First-principles data

formula  symmetry  case  observed  method  remark  result
GaAlSb2  I-42d, tetragonal  -  -  r²SCAN+rVV10  -  formation energy -0.22 eV/atom
Sc6SbAs3Se2  C2, monoclinic  -  -  PBEsol  -  volume 20.5 Å³/atom
AlScCu2O2Te2  P4mm, tetragonal  -  -  r2SCAN  -  volume 16.2 Å³/atom
VNi  P2_1/m, monoclinic  -1.6% uniaxial deformation along [010]  -  HSE06  without LO-TO splitting  highest zone-center phonon frequency 320 cm-1
AlNb2Mo3  Cmmm  -  -  HSE06  -  lowest optical phonon at the zone centre (negative if imaginary) 117.6 cm⁻¹
CoV  Pm-3m, cubic  -  -  PBEsol  -  volume 11.7 Å³/atom
Si2CN4  Aea2, orthorhombic  +2.4% uniaxial deformation along [100]  Si2CN4 (Aea2): a = 5.44, b = 13.58, c = 4.81 Å (powder, diffraction, on the paper's own axes)  HSE06  -  lattice constant a 5.617 Å; lattice constant b 13.80 Å; lattice constant c 4.848 Å; density 2.196 g/cm³; mean distance to the nearest neighbour 1.489 Å; shortest distance from N to its first shell of neighbours 1.198 Å
Cd2HgS2Te  P3m1, trigonal  -  -  PBEsol+D3  -  volume 27.5 Å³/atom
SnSi3Ge6  Cm  +3.38% shear strain between [010] and [100]  -  GFN1-xTB (tight binding)  -  lowest optical phonon at the zone centre (negative if imaginary) 38.73 cm⁻¹
HfZrSi  Ima2, orthorhombic  -  -  PET-OMat-S (machine-learned potential)  -  formation energy -0.76 eV/atom
Zr2Fe2Sn  Cmmm, orthorhombic  -  -  PBEsol  -  longitudinal speed of sound in a polycrystal 4.954 km/s; transverse speed of sound in a polycrystal 2.478 km/s; elastic Debye temperature 320.0 K
LaPt4Ag  P-6m2, hexagonal  -  -  SG4  -  computed band gap 0.00 eV
ScPtPd2  P4/mmm  -  -  PET-OMat-S (machine-learned potential)  -  formation energy -0.92 eV/atom
Ti6Mn3TlIn2  Cmmm, orthorhombic  -  -  r2SCAN  -  formation energy -0.15 eV/atom
BeMgSn2P4  I-42m, tetragonal  -  -  PET-OMat-S+D3(BJ) (machine-learned potential)  -  elastic constant C44 51.20 GPa; Poisson's ratio (Hill average) 0.270; longitudinal speed of sound in a polycrystal 5.618 km/s; transverse speed of sound in a polycrystal 3.154 km/s; elastic Debye temperature 374.2 K
Hf3Te2SeH3I3  Cm  -  -  r2SCAN  doubtful: it includes the strain energy of another functional's geometry  energy of mixing from HfTeHI and HfSeHI in the R3m structure 0.192 meV/atom